Computed values

[PET-OMat-S+D3(BJ) (machine-learned potential)] Al₃AsSb₂ (No. 25) (remark: without LO-TO splitting): maximum zone-center phonon frequency (no LO-TO splitting) = 359 cm-1
[GFN1-xTB (tight binding)] 2H-Ge, +2% strain applied along the [11̄00] axis: mean atomic volume = 24.6 Å³ per atom; vs measured: unstrained Ge (Fd-3m): volume 22.63 Å³/atom (298 K, diffraction)